First-principles data

Q: What does DFT-PBEsol give for Co3Ni2Cu2 (space group C2/m)?
A: The lattice constant a is 10.68 Å, the lattice constant b is 2.470 Å, the lattice constant c is 6.079 Å, the density is 9.389 g/cm³, the mean distance to the nearest neighbour is 2.427 Å and the β of the conventional cell is 111.6 °.

Task: estimate the evGW@r2SCAN result for AuSbS2 (space group Pnma) (under 3 GPa pressure).
Answer: theoretical band gap 1.4 eV

Task: estimate the vdW-DF-C09 result for PtPd2Zn6 (space group C2/m) (-2.25% (001) biaxial strain, out-of-plane dimension fixed).
Answer: theoretical band gap 0.0 eV

Q: What does mBJ give for pyrite-type SiN2 (remark: doubtful)?
A: The hole mass (harmonic mean over directions) is 0.730 m_e.

Task: estimate the DFT-PBEsol result for Ta2WCo9 (space group R3m).
Answer: energy of formation -0.2 eV per atom

Q: What does DFT-r2SCAN give for Mn3Pt4Ni4 (space group Immm) ((001)-plane biaxial strain: -2.25%) (remark: not the ground state)?
A: The net moment is 1.4 μB per atom.

Task: estimate the revM11 result for Sc2S3 (space group R-3m).
Answer: theoretical smallest direct gap 8.675 eV and median energy of the optical transitions 11.70 eV
When Sc2S3 (Fddd) is measured, the band gap is 2.53 eV (powder, diffuse reflection spectroscopy).

Q: What does SevenNet-0 (machine-learned potential) give for CuZrF6 (space group P-3) (remark: doubtful: it includes the strain energy of another functional's geometry)?
A: The energy of formation is -2.7 eV per atom.

Q: What does MACE-MPA-0 (machine-learned potential) give for CdGa4Sb4S (space group R3m)?
A: The shear modulus (Hill average) is 22.77 GPa, the Young's modulus (Hill average) is 58.94 GPa, the elastic constant C11 is 84.47 GPa, the elastic constant C12 is 33.02 GPa, the elastic constant C13 is 25.33 GPa and the elastic constant C33 is 94.12 GPa.

Task: estimate the PBEsol+D3(BJ) result for CdHg3MgS5 (space group R3m) (under 1.5 GPa pressure).
Answer: theoretical smallest direct gap 0.329 eV

Q: What does DFT-PBEsol give for Al4NAs3 (space group Amm2) (under 2 GPa pressure)?
A: The volume is 19 Å³ per atom.

Q: What does MACE-MPA-0 (machine-learned potential) give for Hf4IrNi3 (space group R-3m) (remark: without LO-TO splitting)?
A: The top optical phonon is 139 cm⁻¹.

Task: estimate the PET-OMat-S (machine-learned potential) result for Ti3MoPd2 (space group P-3m1).
Answer: volume 16 Å³ per atom

Task: estimate the DD-r2SCANH result for ordered As2Te1.5S1.5 (space group Cm).
Answer: theoretical smallest direct gap 1.252 eV

Q: What does r2SCAN+D4 give for As2S3 (space group P2_1/m) (lattice parameters set to Sb2S3 values) (remark: doubtful)?
A: The onset of strong absorption (10 per μm) is 1.164 eV.

Task: estimate the r2SCAN+D3(BJ) result for CS14 (space group R-3m) (under 3 GPa pressure).
Answer: volume 22 Å³ per atom
Measurements on CS14 (R-3m) at ambient pressure find a volume of 25.30 Å³/atom (diffraction).